Task: estimate the PET-MAD-S 1.6 (machine-learned potential) result for In2Ga5As7 (Cm) (Cm order with 48% unlike pairs) (remark: without LO-TO splitting).
Answer: top zone-centre optical mode 260 1/cm

Q: What does PBEsol give for Cd5SSe4 (R3m, #160) (remark: without LO-TO splitting)?
A: The top zone-centre optical mode is 274 1/cm.

Task: estimate the PBEsol result for PbSnSeTe (R3m, #160) (-2.4% biaxial strain parallel to (0001)) (remark: without LO-TO splitting).
Answer: top zone-centre optical mode 126 1/cm

Q: What does r2SCAN give for rocksalt TiC (Fm-3m, #225) (remark: without LO-TO splitting)?
A: The top zone-centre optical mode is 507 1/cm.

Task: estimate the MACE-MPA-0 (machine-learned potential) result for HfGeN2 (P4/mmm, #123) (remark: without LO-TO splitting).
Answer: top zone-centre optical mode 296 1/cm

Q: What does SevenNet-0 (machine-learned potential) give for CaSrRu2O6 (Imm2, #44) (remark: without LO-TO splitting)?
A: The top zone-centre optical mode is 537 1/cm.

Q: What does PBEsol give for CdZnS2 (P3m1, #156) ((11-20) biaxial strain, ε_∥ = -3%, ε_⊥ = 0) (remark: without LO-TO splitting)?
A: The top zone-centre optical mode is 357 1/cm.

Task: estimate the PET-OMAD-S (machine-learned potential) result for B3NPAs (P3m1, #156) (remark: without LO-TO splitting).
Answer: top zone-centre optical mode 954 1/cm

Task: estimate the GFN1-xTB (tight binding) result for TaW6 (I4/mmm, #139) (remark: without LO-TO splitting).
Answer: top zone-centre optical mode 215 1/cm

Q: What does GFN1-xTB (tight binding) give for PbTe (P63/mmc, #194) (-3% biaxial strain parallel to (0001)) (remark: without LO-TO splitting)?
A: The top zone-centre optical mode is 167 1/cm.
Experiment gives unstrained PbTe (Fm-3m) a highest zone-centre phonon of 31.7 cm⁻¹ (a transverse optical mode, at 300 K).

Task: estimate the r2SCAN result for rutile HfO2 (P42/mnm, #136) (remark: without LO-TO splitting).
Answer: top zone-centre optical mode 801 1/cm
As measured, HfO2 (P21/c) has a highest zone-centre phonon of 773 cm⁻¹ (Raman scattering).

Q: What does PET-MAD-S 1.6 (machine-learned potential) give for MgCuH3F (Amm2) (remark: without LO-TO splitting)?
A: The top zone-centre optical mode is 1437 1/cm.